First-principles data

formula, space group, system, functional, remark, result, observed
fergusonite lanthanum orthoniobate, -, "Cd_Nb, 1 in 4", r²SCAN, -, computed maximum bandgap in the neighbourhood of the Fermi energy 2.790 eV; computed energy gap between occupied and unoccupied states 0.000 eV, "undoped LaNbO4 (monoclinic fergusonite, C2/c): band gap = 4.35 eV (powder, UV-vis diffuse reflectance)"
KTlTe5, "Cm, #8", -, r²SCAN, -, DOS near E_F (about ±0.4 eV) 0.143 states/eV per atom, -
Li4Pt3Si, "R32, #155", "Bi_Si, 1 in 4", LDA, -, DOS near E_F (about ±0.4 eV) 0.270 states/eV per atom, -
ZrNi3Zn2, "P-3m1, #164", -, LDA, -, DOS near E_F (about ±0.4 eV) 0.638 states/eV per atom, -
Mn2FeNiGe2, "Amm2, #38", -, GGA-PBEsol, -, net magnetization 0.9 Bohr magnetons per atom, -
Y3Cu2Al, "P4/mmm, #123", -, LDA, -, DOS near E_F (about ±0.4 eV) 0.778 states/eV per atom, -
Hf5NbFe4, P4/mmm, "(110) surface, 6.6 Å film", HSE, -, net magnetization 0.4 Bohr magnetons per atom, -
Ag9Al2Sn, "P4/mmm, #123", "V_Ag× (site 2 of 4), 24-atom cell", HSE, -, DOS near E_F (about ±0.4 eV) 0.274 states/eV per atom, -
CaRu2Ga3, Cmcm, "(110) surface, 6.0 Å film", HSE, doubtful: it includes the strain energy of another functional's geometry, surface energy per unit area 1.4 J m⁻², -
BSe (boron monoselenide), "R3m, #160", -, HSE06+D3, -, computed minimum vertical band gap 4.059 eV; harmonic average of the effective mass of holes over crystal directions 0.655 m₀, -
Rb5Co2O4, P-1, -, r²SCAN+rVV10, -, computed maximum bandgap in the neighbourhood of the Fermi energy 0.709 eV; computed energy gap between occupied and unoccupied states 0.313 eV, -
MgAlGaTe4, "C2, #5", -, revTPSS, doubtful: it includes the strain energy of another functional's geometry, mixing enthalpy with respect to I-4 MgGa2Te4 and I-4 MgAl2Te4 1.994 meV/atom, -
Ta5Mo4Fe, "P4/mmm, #123", "V_Fe×, 40-atom cell", r²SCAN, -, DOS near E_F (about ±0.4 eV) 0.717 states/eV per atom; spin polarization around the Fermi energy 0.74 %; highest spin moment of any atom 1.858 Bohr magnetons, -
LaCuRhGe2, "I-4m2, #119", -, N12, -, DOS near E_F (about ±0.2 eV) 0.724 states/eV per atom, -
Ti8Si, "I4/mmm, #139", "(100) surface, 4.3 Å film", N12, -, E_vac − E_F 3.2 eV, -
Cs2As3, "Fmmm, #69", -, PBEsol+D3(BJ), -, formation energy from the elements -0.5 eV per atom, -